DFT results

We ran r2SCAN+rVV10 on triclinic BaMgSn$_2$S$_6$ (space group P1, #1) and found that its energy of formation is -1.10 eV/atom. We ran r²SCAN on monoclinic Ni$_3$Fe$_2$Te$_2$O$_{12}$ (space group C2, #5) and found that its energy of formation is -1.22 eV/atom. We ran r²SCAN on triclinic Ca$_2$BC$_2$N$_2$(CN) (space group P1, #1) and found that its energy of formation is -0.37 eV/atom. Measurements on LiNiO2 (R-3m) find a density of 4.78 g/cm³. We ran r2SCAN+U on monoclinic lithium nickel oxide (space group P2$_1$/c, #14) and found that its density is 4.84 g/cm³ and its energy above competing phases is 4 meV/atom. When rhombohedral LuZrNS (space group R3m, #160) is calculated with GGA-PBE, the volume is 15.6 Å³/atom. We ran r²SCAN on orthorhombic EuIrGa$_2$ (space group Cmcm, #63) and found that its energy of formation is -0.68 eV/atom. We ran GGA-PBE on orthorhombic AgMgVF$_6$ (space group Imma, #74) and found that its net moment is 0.22 μB/atom. When orthorhombic LiAlTiO$_4$ (space group Imma, #74) is calculated with r²SCAN, the density is 3.55 g/cm³, the energy above competing phases is 39 meV/atom and the cohesive energy is 6.13 eV/atom. Measurements on CsFeO2 (Pbca) find an ordered moment of 3.9 μB (for Fe, neutron powder diffraction). When tetragonal CsFeO$_2$ (space group I$\bar{4}$2d, #122) is calculated with r2SCAN+rVV10, the largest atomic moment is 3.47 μB, the magnetisation is 0.00 T and the lead of parallel spins over the best other order is -495 meV per magnetic atom. When trigonal Fe$_5$Co$_4$Si$_3$ (space group P$\bar{3}$m1, #164) is calculated with r²SCAN, the density is 7.67 g/cm³, the energy above competing phases is 0 meV/atom, the cohesive energy is 5.05 eV/atom and the states at Fermi level is 0.21 per eV per atom. When orthorhombic CsAgZrTe$_3$ (space group Cmcm, #63) is calculated with r2SCAN+rVV10, the volume is 33.1 Å³/atom. When Pa2Ru3Ga (space group R-3m) is calculated with r²SCAN, the energy of formation is -0.55 eV/atom. We ran r2SCAN+U on monoclinic Ba$_2$Co$_2$O$_5$ (space group C2, #5) and found that its net moment is 0.00 μB/atom. We ran r²SCAN on orthorhombic Zr$_3$TiRh$_2$ (space group Fmm2, #42) and found that its largest atomic moment is 0.84 μB, its magnetisation is 0.08 T, its size of the spin polarisation at Fermi level is 14 % and its lead of parallel spins over the best other order is 56 meV per magnetic atom. When orthorhombic CaNi$_2$B$_6$ (space group Immm, #71) (non-spin-polarized) is calculated with GGA-PBE, the volume is 9.1 Å³/atom. We ran HSE06 on RbKO (space group P4/nmm) and found that its computed band gap is 3.21 eV. When LiRhGa2 (Fm-3m) is measured, the volume is 13.55 Å³/atom (diffraction). When cubic LiRhGa$_2$ (space group Fm$\bar{3}$m, #225) is calculated with GGA-PBE, the volume is 14.0 Å³/atom. We ran r²SCAN on hexagonal InGaTe$_2$ (space group P6$_3$mc, #186) and found that its electronic permittivity by r2SCAN is 7.95. When AgCu(NO2)2 (space group C2/m) is calculated with r²SCAN, the net moment is 0.00 μB/atom. We ran GGA-PBE on tetragonal potassium lanthanum fluoride (space group I4$_1$/amd, #141) and found that its density is 4.00 g/cm³, its energy above competing phases is -15 meV/atom and its cohesive energy is 5.34 eV/atom. We ran GGA-PBE on tetragonal KMnS$_2$ (space group I$\bar{4}$2d, #122) and found that its largest atomic moment is 2.93 μB, its magnetisation is 0.00 T, its size of the spin polarisation at Fermi level is 0.0 % and its lead of parallel spins over the best other order is -120 meV per magnetic atom. In the lab, BaZrO3 (Pm-3m) shows a smallest direct gap of 5.3 eV (cubic perovskite, Γ-Γ) and a density of 6.26 g/cm³ (cubic, theoretical density). When cubic perovskite barium zirconate is calculated with r2SCANh, the computed least direct gap is 4.82 eV, the density is 6.22 g/cm³ and the energy above competing phases is -53 meV/atom. As measured, ZrMo2O8 (C2/c) has a volume of 13.00 Å³/atom (diffraction). We ran r2SCAN+rVV10 on monoclinic zirconium molybdate (space group C2/m, #12) and found that its volume is 14.3 Å³/atom. When tetragonal RbCoO$_2$ (space group I$\bar{4}$2d, #122) (transition: Néel) is calculated with r2SCAN+U fit to orders, Monte Carlo, the Néel temperature by the fit to orders is 667 K. When Fr2GeH6 (space group P63mc) is calculated with r²SCAN, the volume is 22.8 Å³/atom. When tetragonal MgRuSn$_4$ (space group I4/mcm, #140) is calculated with r²SCAN, the energy of formation is -0.17 eV/atom. When hexagonal Dy$_3$Pt$_5$Al (space group P$\bar{6}$2m, #189) is calculated with GGA-PBE, the volume is 19.4 Å³/atom. When orthorhombic bismuth tantalate is calculated with r²SCAN, the electronic permittivity by r2SCAN is 5.35. We ran r2SCAN+U on Mn(BF4)F (space group Cmc21) and found that its density is 2.56 g/cm³. We ran HSE06 on NaBa2ScO4 (space group P4/mmm) and found that its computed least direct gap is 1.98 eV. We ran GGA-PBE on hexagonal NbMn$_6$Ga$_2$Ge$_4$ (space group P6/mmm, #191) and found that its density is 7.75 g/cm³, its energy above competing phases is 18 meV/atom, its cohesive energy is 4.07 eV/atom and its states at Fermi level is 0.43 per eV per atom. We ran r²SCAN on orthorhombic CaW$_2$O$_7$ (space group Cmc2$_1$, #36) and found that its energy of formation is -2.50 eV/atom.